Calculated properties

crystal  space group  system  theory  average volume per atom [A^3/atom]  experimental value
WNbCSi  P4/mmm  -  PBE  14  -
fluorite-type Al2Pt  -  -2% biaxial strain in the (001) plane  PET-OMAD-S (machine-learned potential)  17  unstrained Al2Pt (Fm-3m): volume = 17.20 Å³/atom (diffraction)
simple cubic Bi  -  -  PBE  35  Bi (R-3m): volume = 35.38 Å³/atom (diffraction)
NbSTe  P-6m2  -  r2SCAN+D3(BJ)  23  -
LiSbSe2  R-3m  -  WC  23  -
WTaSe4  C2/m  +3% biaxial strain in the (100) plane  optB88-vdW  23  -
KCsNO8Br  I-4m2  -  PBE  19  -
CSi3  P21/m  -  PET-OMat-S (machine-learned potential)  15  -
Ti3Nb3Al2C4  P-3m1  +1.5% biaxial strain in the (10-10) plane  PBE  13  -
VAlCa2O6  Fm-3m  at 6 GPa  CHGNet 0.3.0 (machine-learned potential)  10  -
Ni2PAsS2  P21  -  PET-OMat-S (machine-learned potential)  15  -
AlF3  Pm-3m  -1% biaxial strain in the (001) plane  LDA  11  unstrained AlF3 (R-3c): volume = 10.92 Å³/atom (diffraction)